Calculated properties

We ran PET-OMat-S (machine-learned potential) on Ru3AlNi2 in P3m1 (remark: without LO-TO splitting) and found that its highest optical phonon frequency at Γ is 369 cm^-1. When AlB4P3As2 in R3m (at 3 GPa) is calculated with PBEsol (remark: without LO-TO splitting), the highest optical phonon frequency at Γ is 775 cm^-1. When Ti2SnS6 in P-3m1 is calculated with r²SCAN+rVV10 (remark: without LO-TO splitting), the highest optical phonon frequency at Γ is 389 cm^-1. We ran PET-MAD-S 1.6+D3(BJ) (machine-learned potential) on tetragonal TaNO in I4_1md, #109 (-4.5% biaxial strain in the (001) plane, other dimensions held) (remark: without LO-TO splitting) and found that its highest optical phonon frequency at Γ is 859 cm^-1. In experiments on unstrained TaNO (P21/c), the highest zone-centre phonon is 835 cm⁻¹ (powder, Raman at ambient conditions). When tetragonal Ga4GeSb2Se in I-42m, #121 is calculated with SevenNet-0 (machine-learned potential) (remark: without LO-TO splitting), the highest optical phonon frequency at Γ is 203 cm^-1. We ran PET-OMat-S (machine-learned potential) on tetragonal Ti2ZrNi4Sb4 in I-42m, #121 (+3% shear strain between [100] and [001]) (remark: without LO-TO splitting) and found that its highest optical phonon frequency at Γ is 263 cm^-1. We ran rVV10 on trigonal Ge2Bi2S5 in P-3m1, #164 (remark: without LO-TO splitting) and found that its highest optical phonon frequency at Γ is 261 cm^-1. We ran PBEsol on Ag2CdSiSe3Te in Cm (-3% biaxial strain in the (100) plane) (remark: without LO-TO splitting) and found that its highest optical phonon frequency at Γ is 412 cm^-1. We ran PET-OMat-S (machine-learned potential) on rhombohedral Ti2Fe3P2 in R3m, #160 (remark: without LO-TO splitting) and found that its highest optical phonon frequency at Γ is 360 cm^-1. When Ta2PtPd in Cmmm (+1.5% biaxial strain in the (001) plane) is calculated with BEEF-vdW (remark: without LO-TO splitting), the highest optical phonon frequency at Γ is 180 cm^-1. We ran MACE-MPA-0 (machine-learned potential) on trigonal CsKSeS in P3m1, #156 (remark: without LO-TO splitting) and found that its highest optical phonon frequency at Γ is 357 cm^-1. We ran PBEsol on tetragonal Ti3MoRu2 in P4/mmm, #123 (remark: without LO-TO splitting) and found that its highest optical phonon frequency at Γ is 349 cm^-1. When rhombohedral IrGe in R-3m, #166 is calculated with PET-OMAD-S (machine-learned potential) (remark: without LO-TO splitting), the highest optical phonon frequency at Γ is 232 cm^-1. We ran PBEsol on wolframite-type indium vanadate (-3% biaxial strain in the (001) plane) (remark: without LO-TO splitting) and found that its highest optical phonon frequency at Γ is 844 cm^-1. Experiment gives unstrained InVO4 (Cmcm) a highest zone-centre phonon of 918 cm⁻¹ (Raman). When monoclinic Sc5Nb2O12 in C2/m, #12 (-1% biaxial strain in the (100) plane) is calculated with PBEsol (remark: without LO-TO splitting), the highest optical phonon frequency at Γ is 789 cm^-1. We ran PBEsol on tetragonal ZnZr2Sn in I4/mmm, #139 (remark: without LO-TO splitting) and found that its highest optical phonon frequency at Γ is 219 cm^-1.